DFT results

Within mTASK, a 2D slab of ordered W0.5Mo0.5S1.5Se0.5 (+1% in-plane uniaxial strain perpendicular to the shortest lattice vector) (remark: doubtful) is found to have an electron affinity of 4.0 eV. Within DFT-HSE06, Al1 Ca1 Ir1 Zr1 (space group No. 216) (remark: doubtful) is found to have a CBM effective mass of 0.32 mₑ. Within HSE06+D3(BJ), carbon ditelluride (space group No. 64) (P = 4 GPa) is found to have an average volume per atom of 22 A^3/atom. Mg1 O10 P2 V2 (space group No. 12) (+2% [010] uniaxial strain, lateral dimensions fixed) was studied in DFT-HSE06, where its mean nearest-neighbour distance equals 1.582 angstrom, its smallest first-neighbour distance of vanadium equals 1.594 angstrom and its longest V–X distance (X = first-shell neighbor) equals 1.594 angstrom. titania (space group No. 194) (P = 8 GPa) was studied in MACE-MPA-0 (machine-learned potential), where its average volume per atom equals 23 A^3/atom. Experiment gives TiO2 (P42/mnm) at ambient pressure a volume of 10.41 Å³/atom (diffraction). Within DFT-PBEsol, Cu5 Ni1 Rh4 (space group No. 156) (remark: doubtful) is found to have a density of electronic states g(E) within roughly 0.2 eV on either side of the Fermi level of 1.038 states/eV per atom. Within SevenNet-0 (machine-learned potential), As1 La2 N1 (space group No. 123) (+2.4% [110] uniaxial strain) is found to have an average volume per atom of 25 A^3/atom. Within SCAN, HfTiMoPd (space group P4mm) (+3.6% biaxial strain in the (001) plane, other dimensions held) is found to have a density of electronic states g(E) within roughly 0.2 eV on either side of the Fermi level of 0.687 states/eV per atom, a Fermi-surface average of vF of 3.830 10⁵ m/s, an E_strained − E_unstrained of 47.94 meV per atom and an average in-plane normal stress (+ tensile, − compressive) of 11.72 GPa. Within PET-MAD-S 1.6 (machine-learned potential), Hg2NI (space group P63/mmc) is found to have an elastic constant C44 of 7.52 GPa, a Poisson's ratio (Voigt–Reuss–Hill average) of 0.397, a longitudinal sound speed in the polycrystalline material of 2.970 km/s, a vt (polycrystal) of 1.226 km/s and a θD from elastic constants of 135.3 K. Se1 Te1 (space group No. 225) was studied in DFT-r2SCAN, where its density of electronic states g(E) within roughly 0.2 eV on either side of the Fermi level equals 0.520 states/eV per atom, its Fermi-surface average of vF equals 16.24 10⁵ m/s, its G_VRH equals 14.20 GPa, its polycrystalline Young's modulus (Hill) equals 39.67 GPa, its relative total energy (P1 phase taken as zero) equals 158.5 meV per atom and its Poisson's ratio (Voigt–Reuss–Hill average) equals 0.397. Al1 Ca1 F6 In1 (space group No. 149) was studied in DFT-PBEsol, where its compression modulus equals 34 GPa. sulphur (space group No. 154) (P = 1.5 GPa) was studied in GLLB-SC, where its harmonic mean of the directional hole effective masses equals 1.513 mₑ. Within RPA@PBEsol, C1 Fe2 Sc1 Ti1 (space group No. 123) (remark: doubtful: it includes the strain energy of another functional's geometry) is found to have a formation energy of -0.1 eV per atom. Within DFT-HSE06, W5Co2Ni5 (space group C2/m) is found to have a density of electronic states g(E) within roughly 0.4 eV on either side of the Fermi level of 0.606 states/eV per atom. Within DFT-PBEsol, Pb2GeO4 (space group I4/mmm) is found to have a CBM effective mass of 0.26 mₑ. Within DFT-PBEsol, Y2MnNi4P3 (space group P-4m2) is found to have a magnetic moment per atom of 0.3 μB per atom. C2H2N2S2 (space group Pbca) (at 3 GPa) was studied in CHGNet 0.3.0+D3(BJ) (machine-learned potential), where its average volume per atom equals 10 A^3/atom. In the lab, C2H2N2S2 (Pbca) at ambient pressure shows a volume of 14.53 Å³/atom (296 K, diffraction). Within PET-OMat-S (machine-learned potential), a sheet of Nb2S3Te (-0.8% uniaxial strain along a shortest lattice vector) is found to have an E_strained − E_unstrained of 0.335 meV per atom and an in-plane uniaxial stress (+ tensile, − compressive) of -0.389 N/m. Within SevenNet-l3i5 (machine-learned potential), VSi2C3 (space group Cmc21) (Cmc21 order with 44% unlike pairs) is found to have an average volume per atom of 11 A^3/atom. Al12 Nb1 Ti1 W2 (space group No. 47) was studied in SCAN (remark: doubtful: it includes the strain energy of another functional's geometry), where its formation energy equals -0.3 eV per atom. C16H14IN3O2 (space group No. 1) was studied in rVV10 (remark: doubtful: the cell isn't fully relaxed), where its harmonic mean of the directional hole effective masses equals 5.140 mₑ. Within DFT-r2SCAN, cubic double perovskite strontium aluminum tantalate ((110) plane strained biaxially by +1.5%, remaining dimensions unchanged) is found to have a CBM effective mass of 0.89 mₑ. Within HISS, Cr1 Ir2 (space group No. 12) is found to have a density of electronic states g(E) within roughly 0.2 eV on either side of the Fermi level of 0.605 states/eV per atom. Within DFT-PBEsol, Pd1 Pt1 Ti10 (space group No. 12) is found to have a θD from elastic constants of 312.6 K.